{"formula": "Ti2Zr3HfN6", "sg": "Cm", "case": "-0.5% biaxial strain in the (001) plane", "xc": "GGA-PBEsol", "theoretical bandgap energy [eV]": 0.00}
{"formula": "Co2RhRu", "sg": "Cmmm", "case": "+1.6% biaxial strain in the (001) plane", "xc": "GGA-PBEsol", "maximum distance from Co to its first-shell neighbors [Å]": 2.626, "εzz (z normal to the (001) plane) [%]": -0.970}
{"formula": "orthorhombic tridymite (SiO2)", "sg": "C2221", "case": "+1.6% uniaxial strain along [100], other dimensions held", "xc": "HSE", "theoretical bandgap energy [eV]": 7.28, "experimental value": "unstrained SiO2 (amorphous, fused silica): band gap 8.9 eV"}
{"formula": "InAg2", "sg": "P63/mmc", "xc": "LDA", "remark": "doubtful: it includes the strain energy of another functional's geometry", "formation energy per atom [eV/atom]": 0.00}
{"formula": "GaAlY6N8", "sg": "C2/m", "case": "on the lattice of Y6ScGaN8", "xc": "LDA", "remark": "doubtful", "electron band mass [mₑ]": 0.25}
{"formula": "Ga2InAlSb4", "sg": "P-4m2", "case": "-1.5% biaxial strain in the (100) plane", "xc": "GGA-PBE", "cell length c [Å]": 12.47, "ρ_calc [g/cc]": 5.138, "⟨dNN⟩ [Å]": 2.701, "d_min(Al–first shell) [Å]": 2.685, "maximum distance from Al to its first-shell neighbors [Å]": 2.703, "εzz (z normal to the (100) plane) [%]": 1.010}
{"formula": "Mo4S3Se2Te3", "sg": "Pm", "xc": "HSE06@PBE", "theoretical bandgap energy [eV]": 0.99}
{"formula": "wurtzite AlN", "sg": "P63mc", "case": "+2.4% uniaxial strain along [11-20]", "xc": "MEAM (force field)", "elastic strain energy [meV per atom]": 2.248, "longitudinal stress in uniaxial tension (+) or compression (−) [GPa]": 2.275}
{"formula": "3R-MoS2", "sg": "R3m", "case": "+2.4% uniaxial strain along [11-20], other dimensions held", "xc": "LDA", "directional harmonic mean hole mass ⟨1/mh*⟩⁻¹ [mₑ]": 0.604, "elastic strain energy [meV per atom]": 7.282, "longitudinal stress in uniaxial tension (+) or compression (−) [GPa]": 5.589, "experimental value": "unstrained MoS2 (2H, P63/mmc): hole mass 0.8 m_e (in the basal plane, 20 K, ARPES)"}
{"formula": "AlGaAs2", "sg": "C222", "case": "+3% biaxial strain in the (010) plane, other dimensions held", "xc": "GFN1-xTB (tight binding)", "elastic strain energy [meV per atom]": 15.52, "direction-averaged in-plane stress σip (positive for tension) [GPa]": 3.347}
{"formula": "GaIn2AlAs4", "sg": "P-42m", "case": "+1.6% uniaxial strain along [001], other dimensions held", "xc": "SevenNet-l3i5 (machine-learned potential)", "frequency of the lowest Γ-point optical mode (negative values denote imaginary frequencies) [1/cm]": 55.23}
{"formula": "SmNaS2", "sg": "R-3m", "xc": "LDA", "cell parameter a [Å]": 3.996, "cell length c [Å]": 19.13, "ρ_calc [g/cc]": 4.473, "⟨dNN⟩ [Å]": 2.774, "experimental value": "a = 4.057, c = 19.99 Å (powder, diffraction)"}
{"formula": "SiGe9", "sg": "Imm2", "case": "-0.5% biaxial strain in the (100) plane", "xc": "Tersoff (force field)", "mean atomic volume [Å³/atom]": 22.2}
{"formula": "NiRu2Ir", "sg": "P-6m2", "xc": "GGA-PBE", "ab-plane ρ × λ [10⁻¹⁶ Ω m²]": 5.529, "c-axis resistivity–mean free path product [10⁻¹⁶ Ω m²]": 6.595}
{"formula": "InGaMgO4", "sg": "Imma", "xc": "MACE-MPA-0+D3(BJ) (machine-learned potential)", "mean atomic volume [Å³/atom]": 11.7}
{"formula": "cubic ZrCs2I6", "xc": "MACE-MPA-0 (machine-learned potential)", "shear modulus (VRH average) [GPa]": 3.21, "isotropic Young's modulus in the Voigt–Reuss–Hill (VRH) scheme [GPa]": 8.21, "elastic tensor component C11 [GPa]": 8.80, "elastic tensor component C12 [GPa]": 4.91, "elastic tensor component C44 [GPa]": 4.49, "Poisson's ratio (Voigt–Reuss–Hill average)": 0.279}